When KAuTe (P63/mmc) is measured, the volume is 30.36 Å³/atom (diffraction). According to HSEsol, KAuTe (P63/mmc) has an atomic volume of 31 A^3/atom.
At the r2SCAN meta-GGA level, filled skutterudite CeFe₄As₁₂ shows an atomic volume of 17 A^3/atom.
At the r2SCAN meta-GGA level, hexagonal ScRh₂Al₃ (P6/mmm, No. 191) shows an atomic volume of 16 A^3/atom.
At the r²SCAN+U level, orthorhombic Pb₂FeNbO₆ (Amm2, No. 38) shows an atomic volume of 13 A^3/atom.
According to DFT (PBE), cubic Ti₃InN (Pm3̄m, No. 221) has an atomic volume of 15 A^3/atom.
At the DFT (PBEsol) level, HfZrCo2 (Fm-3m) shows an atomic volume of 15 A^3/atom.
At the r2SCAN meta-GGA level, orthorhombic LiHgInPb (Pmm2, No. 25) shows an atomic volume of 25 A^3/atom.
At the r²SCAN+U level, monoclinic Cs₄Mn₃F₁₂ (P2/m, No. 10) shows an atomic volume of 19 A^3/atom.
According to r²SCAN+rVV10, Cd3SbI3 (Amm2) has an atomic volume of 40 A^3/atom.
At the r2SCAN meta-GGA level, monoclinic LiBe₂(BO₃)F₂ (Cc, No. 9) shows an atomic volume of 9 A^3/atom.
At the HSE06+D3 level, rhombohedral NaCuBe₂As₂ (R3̄m, No. 166) shows an atomic volume of 15 A^3/atom.
At the r²SCAN+U level, triclinic NaFeAsO₄ (P1, No. 1) shows an atomic volume of 14 A^3/atom.
At the r2SCAN meta-GGA level, rhombohedral MgScTe₂ (R3m, No. 160) shows an atomic volume of 26 A^3/atom.
At the r2SCAN meta-GGA level, HfFe4Al8 (I4/mmm) shows an atomic volume of 14 A^3/atom.
At the r²SCAN+U level, tetragonal LiV₂F₅ (I4₁/amd, No. 141) shows an atomic volume of 13 A^3/atom.
At the r2SCAN meta-GGA level, orthorhombic PaTaO₅ (Pma2, No. 28) shows an atomic volume of 14 A^3/atom.